[HSE06] B2C2La3N2 in C2/m, +1% biaxial strain in the (100) plane: computed VBM–CBM gap = 0.00 eV
[r2SCAN+D3(BJ)] CdO2Sn in Imma: atomic volume = 16.7 Å³/atom
[r2SCAN] Ag3In2 in P-3m1: ρ = 8.700 g/cm3, mean nearest-neighbour distance = 2.820 Å, lattice parameter a = 4.629 Å, length of lattice vector c = 5.691 Å, shortest Ag–X distance (X any atom) = 2.808 Å
[LAK] Ag5Li3 in P4/mmm: DOS within ~0.2 eV of E_F = 0.321 states/eV per atom
[PET-OMat-S (machine-learned potential)] Fe3Mn4Pt in Pmmm (remark: without LO-TO splitting): top zone-centre optical mode = 286 cm^-1
[r2SCAN] Au2Ga2In in P63/mmc, +1% uniaxial strain along [0001]: DOS within ~0.2 eV of E_F = 0.308 states/eV per atom, ΔE vs. the undeformed cell = 0.760 meV atom⁻¹, uniaxial tensile stress (negative in compression) = 1.268 GPa
[r2SCAN] F6KRu in R-3: harmonic mean of the directional hole effective masses = 4.930 m_e, maximum atom-resolved spin moment = 2.186 μB, optical transition energy (median) = 7.519 eV
[optPBE-vdW] Ni2TaW3 in Cmmm: computed VBM–CBM gap = 0.00 eV
[r2SCAN] Co3FeNi in P21/m: ρ = 8.833 g/cm3, mean nearest-neighbour distance = 2.443 Å, lattice parameter a = 5.573 Å, b-axis lattice constant = 3.516 Å, length of lattice vector c = 5.590 Å, lattice parameter β (conventional cell) = 90.40 deg
[PBEsol] Au2I4RbTl in I222: E_f = -0.67 eV per atom
[PBEsol] Hf4InPd5 in P4/mmm (remark: without LO-TO splitting): top zone-centre optical mode = 150 cm^-1
[PBEsol] Ba2S2Te2Zr in I4/mmm, +1.5% uniaxial strain along [001]: computed VBM–CBM gap = 0.00 eV
[PBEsol] Au4YZnZr2 in R-3m: DOS within ~0.2 eV of E_F = 0.700 states/eV per atom
[PBEsol] wurtzite MgSe, -1.5% uniaxial strain along [1-100]: total (electronic + ionic) dielectric constant = 7.2
[r2SCAN+rVV10] Cs2H2Te in C2/c, +2% biaxial strain in the (010) plane: computed E_g^dir = 3.215 eV
[PET-OMat-S (machine-learned potential)] B1 CdO: bulk modulus K = 123 GPa [measured: bulk modulus 147 GPa (powder, high-pressure X-ray diffraction)]